DFT results

## B1 strontium monoselenide
DFT-PBEsol results
lattice parameter a: 6.197 Å
density: 4.651 g/cm^3
⟨dNN⟩: 3.098 Å
mean interatomic distance between strontium and its 6 nearest neighbouring atoms: 3.098 Å
measured: a = 6.232 Å (NaCl type), density = 4.54 g/cm³

## Au-Ag compound Au₃Ag₄ (space group Immm), uniaxially strained by +3.6% along [010]
DFT-r2SCAN results
lattice parameter a: 2.845 Å
lattice constant b: 4.301 Å
unit-cell parameter c: 20.01 Å
density: 13.86 g/cm^3
⟨dNN⟩: 2.845 Å
shortest Ag–X distance (X in the first shell): 2.845 Å

## Sr2LuPO6 (space group Fm-3m), started as Fm-3m
DFT-r2SCAN results
lattice parameter a: 7.773 Å
density: 6.750 g/cm^3
⟨dNN⟩: 1.976 Å
shortest distance between lutetium and a neighbouring atom: 2.160 Å

## AlB₂N₃ (space group P6₃mc)
DFT-r2SCAN results
lattice parameter a: 2.749 Å
unit-cell parameter c: 13.59 Å
density: 3.385 g/cm^3
⟨dNN⟩: 1.598 Å
shortest Al–X distance (X in the first shell): 1.762 Å
first-shell Al bond distance (max.): 1.883 Å

## Ti-Pd-In compound Ti₂PdIn (space group P4/mmm)
DFT-PBEsol results
lattice parameter a: 3.948 Å
unit-cell parameter c: 4.247 Å
density: 7.950 g/cm^3
⟨dNN⟩: 2.792 Å

## dicesium sodium yttrium hexachloride (space group Fm-3m)
DFT-HSE06 results
lattice parameter a: 10.83 Å
density: 3.085 g/cm^3
⟨dNN⟩: 2.884 Å
measured: a = 10.732 Å (X-ray powder diffraction)

## Ga2SSe2 (space group Imm2)
DFT-r2SCAN results
lattice parameter a: 3.835 Å
lattice constant b: 11.39 Å
unit-cell parameter c: 5.552 Å
density: 4.510 g/cm^3

## GaAl3N4 (space group P-43m), at 20 GPa
DFT-r2SCAN results
lattice parameter a: 4.283 Å
density: 4.369 g/cm^3
⟨dNN⟩: 1.848 Å
shortest N–X distance (X in the first shell): 1.840 Å
first-shell N bond distance (max.): 1.899 Å
change in cell volume: -7.823 %

## TiTa4 (space group R-3m), -1.2% biaxial strain in the (0001) plane
DFT-r2SCAN results
lattice parameter a: 4.605 Å
unit-cell parameter c: 14.38 Å
density: 14.55 g/cm^3
⟨dNN⟩: 2.822 Å
shortest Ta–X distance (X in the first shell): 2.820 Å
first-shell Ta bond distance (max.): 2.917 Å

## Sn₃S₂Se₄ (space group P3m1), uniaxially strained by -0.5% along [0001]
r²SCAN+D3(BJ) results
lattice parameter a: 3.772 Å
unit-cell parameter c: 18.31 Å
density: 5.418 g/cm^3
⟨dNN⟩: 2.655 Å
shortest Sn–X distance (X in the first shell): 2.607 Å
first-shell Sn bond distance (max.): 2.698 Å

## SrBa₂B₂O₆ (space group C2/m)
DFT-r2SCAN results
lattice parameter a: 9.827 Å
lattice constant b: 5.492 Å
unit-cell parameter c: 6.897 Å
density: 4.925 g/cm^3
⟨dNN⟩: 1.736 Å
angle β between the conventional lattice vectors a and c: 119.6 deg

## Ta-V-Ga compound TaVGa (space group Imma), (100)-plane biaxial strain: -0.5%
DFT-r2SCAN results
lattice parameter a: 4.967 Å
lattice constant b: 5.024 Å
unit-cell parameter c: 7.218 Å
density: 11.12 g/cm^3
⟨dNN⟩: 2.640 Å
shortest V–X distance (X in the first shell): 2.483 Å

## Mg-Zn-Al compound MgZnAl (space group I4mm)
DFT-r2SCAN results
lattice parameter a: 2.906 Å
unit-cell parameter c: 12.14 Å
density: 3.780 g/cm^3
⟨dNN⟩: 2.795 Å

## Fe-Pt compound FePt₃ (space group P4/mmm)
DFT-PBEsol results
lattice parameter a: 3.868 Å
unit-cell parameter c: 3.826 Å
density: 18.59 g/cm^3
⟨dNN⟩: 2.720 Å
measured: FePt3 (isoferroplatinum, Pm-3m): density = 18.42 g/cm³ (calculated from X-ray cell)

## Ca₄AsSe₂Cl (space group I4/mmm)
DFT-HSE06 results
lattice parameter a: 5.900 Å
unit-cell parameter c: 12.07 Å
density: 3.388 g/cm^3
⟨dNN⟩: 2.910 Å
mean interatomic distance between calcium and its 6 nearest neighbouring atoms: 2.974 Å

## cesium palladium telluride (Cs₂PdTe₂) (space group Immm)
DFT-r2SCAN results
lattice parameter a: 4.096 Å
lattice constant b: 8.430 Å
unit-cell parameter c: 11.31 Å
density: 5.337 g/cm^3
⟨dNN⟩: 3.145 Å
mean interatomic distance between cesium and its 17 nearest neighbouring atoms: 4.286 Å